First-principles data

Formula  Symmetry  Case  Method  Remark  Calculated band gap [eV]  experiment
Li4TeSeO8  Amm2, no. 38  (001)-plane biaxial strain: -1.5%  HSE06@PBE  -  4.33  -
TaNbO5  P21/m, no. 11  (001)-plane biaxial strain: -3%  GGA-PBEsol  -  1.70  -
ordered Sn0.5Ge0.5S  Cc, no. 9  -  rev-vdW-DF2  -  1.06  -
Sc2InGaO6  R3, no. 146  -  GGA-PBEsol  -  3.75  -
VNbS4  -  sheet  GGA-PBEsol  -  0.00  -
AuBr  P42/ncm  -2.4% biaxial strain in the (001) plane  HSE  -  1.96  -
ordered In0.75Ga0.25P  Amm2, no. 38  +1.5% biaxial strain parallel to (001), zero out-of-plane strain  HSE06@PBE  -  1.17  In0.75Ga0.25P (P63mc): band gap = 1.6 eV (nanostructure, 10 K, photoluminescence assigned to band-to-band emission)
InGa2P3  P3m1  on the lattice of InGa2As3  PBEsol+D3(BJ)  -  0.35  -
GeSb2SeTe3  -  atomically thin sheet  GLLB-SC  doubtful: the k-points may have missed a band edge, or a crossing of bands  0.55  -
In8Te3Se3S2  Pm, no. 6  -  r2SCAN+D3(BJ)  -  0.71  -
Cs2Te3  Cmc21, no. 36  shear strain of +0.75% between the [100] and [010] directions  r²SCAN  -  0.77  -
GaAlBN3  P3m1, no. 156  under 6 GPa pressure  GGA-PBEsol  -  2.78  -
Ca2ZrPbO6  P4/mmm, no. 123  -  HSE06@PBE  -  3.45  -
La3In  P63/mmc, no. 194  -3.6% biaxial strain parallel to (10-10), zero out-of-plane strain  vdW-DF  -  0.00  unstrained La3In (Pm-3m): band gap = 0 eV (a metal, no gap)
SnTiO2S  Pmm2, no. 25  -  optB88-vdW  doubtful: it relaxed to a cell whose proportions differ from the given one's by over 8%  0.64  -
Hg2ZnTe3  C2, no. 5  +2% biaxial strain parallel to (001), zero out-of-plane strain  RPBE+D3  -  0.69  -